First-principles data

| Formula | Symmetry | Case | expt. | Functional | Remark | Result |
|---|---|---|---|---|---|---|
| MnTa3 | No. 65 | - | - | HSE03 | - | volume 16.3 Å³ per atom |
| CdIn4P4Se | No. 160 | - | - | GGA-PBEsol | - | bulk modulus 64 GPa |
| CGeSi2 | No. 186 | - | - | GGA-PBEsol | - | lowest optical phonon at the zone centre (negative if imaginary) 64.96 cm⁻¹ |
| InY2Zn | No. 123 | - | - | vdW-DF-cx | - | formation energy -0.47 eV per atom |
| YScIn2N4 | P4mm | -2% biaxial strain in the (001) plane | - | r²SCAN | - | volume 12.6 Å³ per atom |
| Ni2Al | Cmc21 | at 5 GPa | - | optB86b-vdW | - | volume 11.5 Å³ per atom |
| Al3GaInN5 | No. 160 | - | - | GGA-PBEsol | - | formation energy -0.91 eV per atom |
| Cd3Mg2S4Te | No. 160 | - | - | HSE | - | calculated smallest direct gap 1.276 eV; hole mass (harmonic mean over directions) 0.465 m_e |
| GeNi2Ru2Si3Sr2 | No. 5 | (001) in-plane biaxial strain of +1.5%, no out-of-plane cell relaxation | - | PET-OMat-S (machine-learned potential) | without LO-TO splitting | highest zone-center phonon frequency 397 cm⁻¹ |
| chalcopyrite AgGaTe2 | - | - | formation enthalpy -140.2 kJ/mol | PET-OMAD-S+D3(BJ) (machine-learned potential) | - | formation energy -0.12 eV per atom |
| wurtzite CdTe | P63mc | +1% uniaxial strain along [0001] | unstrained CdTe (F-43m): highest zone-centre phonon 141 cm⁻¹ (Raman scattering) | GGA-PBEsol | without LO-TO splitting | highest zone-center phonon frequency 143 cm⁻¹ |
| ZrAu | P4/nmm | - | - | HSE | doubtful: it includes the strain energy of another functional's geometry | formation energy -0.58 eV per atom |
| AgCuInSc | No. 216 | - | - | HSE | - | formation energy -0.35 eV per atom |
| LiCo2GaSe4 | I-42m | - | - | r²SCAN | without LO-TO splitting | highest zone-center phonon frequency 363 cm⁻¹ |
| Cl3H4NPb | No. 146 | +3.38% shear deformation between [1-100] and [0001] | - | GGA-PBEsol | - | energy relative to the unstrained cell 0.651 meV/atom; shear stress 0.325 GPa |
| GaAl3P2Bi2 | R3m | +0.75% biaxial strain in the (0001) plane | - | r²SCAN | - | lowest optical phonon at the zone centre (negative if imaginary) 31.67 cm⁻¹ |
| BaO3Zr | No. 140 | +1.5% shear deformation between [110] and [001] | unstrained BaO3Zr (cubic perovskite, Pm-3m): band gap 5.3 eV | HLE17 | - | calculated band gap 3.57 eV |
| F3Sb | No. 40 | under 0.5 GPa pressure | F3Sb (Ama2) at ambient pressure: optical gap 4.3 eV (UV-vis-NIR absorption edge) | evGW0@r2SCAN | - | calculated band gap 7.33 eV |
| CdHgSeTe3Zn2 | No. 8 | - | - | PET-OMAD-S (machine-learned potential) | - | volume 29.6 Å³ per atom |
| SrCd2Ag3 | P6/mmm | - | - | optB88-vdW | doubtful: it includes the strain energy of another functional's geometry | formation energy -0.23 eV per atom |
| InS2Sc2Te2 | No. 12 | - | - | HSE | doubtful: it relaxed to a cell whose proportions differ from the given one's by over 8% | calculated band gap 0.00 eV |
| Br5Cs2STa | No. 107 | - | - | r²SCAN | - | lattice constant a 7.544 Å; lattice constant c 11.14 Å; density 4.600 g/cm³; mean distance to the nearest neighbour 2.780 Å |
| Si7Sn | No. 115 | same cell size and shape as GeSi7 | - | HSE12 | - | calculated band gap 0.87 eV |
| AlNaSe2 | No. 164 | - | - | GGA-PBEsol | - | elastic Debye temperature 327.5 K |